DFT results

HLE17 run on Hf2Pt2S3Se5 [P3m1] finished: hole effective mass (harmonic mean over directions) = 2.020 m_e
MACE-MPA-0 (machine-learned potential) run on Ta5CN4 [R-3m] finished: V/N = 11 Å^3/atom
DFT-PBEsol run on YAg2Ga2 [I4/mmm], at 5 GPa finished: average DOS within approximately ±0.2 eV of the Fermi level = 0.520 states/eV per atom
rVV10 run on C4H12F4O2Se2Sn2 [P-1], at 2 GPa finished: lowest ω_opt(Γ) (< 0 if imaginary) = 61.29 cm⁻¹
DFT-PBEsol run on CdHfO3 [R-3], using the CaHfO3 cell parameters finished: elastic stiffness coefficient c33 = 173.7 GPa, elastic stiffness coefficient c44 = 28.48 GPa, Voigt-Reuss-Hill Poisson ratio ν_VRH = 0.360, longitudinal sound velocity v_l (polycrystalline) = 4.844 km/s, transverse elastic wave velocity in the polycrystal = 2.267 km/s, Debye characteristic temperature from elastic data = 320.9 K
DFT-PBEsol run on Cr5Au3 [P4/mmm] (remark: doubtful) finished: magnetic moment = 0.5 μ_B/atom
GFN1-xTB (tight binding) run on Ge5Si4C [Imm2], +1% biaxial strain in the (001) plane finished: average DOS within approximately ±0.2 eV of the Fermi level = 0.049 states/eV per atom, E(ε) − E(0) = 1.710 meV per atom, average of the two in-plane principal stresses (tension taken as positive) = 1.405 GPa
DFT-PBEsol run on CsAgCdS2 [I-4m2] finished: electron effective mass m* = 0.21 m_e
DFT-r2SCAN run on MoSi2C3 [Cmc21] finished: cell parameter a = 3.098 Å, cell parameter along the b axis = 17.30 Å, lattice constant c = 5.006 Å, theoretical density = 4.657 g cm⁻³, mean nearest-neighbor separation = 1.905 Å
vdW-DF-C09 run on BaLa2Nb2O9 [I4/mmm] finished: theoretical bandgap = 1.4 eV
DFT-r2SCAN run on Co2Pt2Cu3 [I4mm] finished: V/N = 13 Å^3/atom
PET-OMat-S (machine-learned potential) run on body-centered cubic Sr finished: V/N = 54 Å^3/atom; vs measured: Sr (Fm-3m): volume 56.32 Å³/atom (diffraction)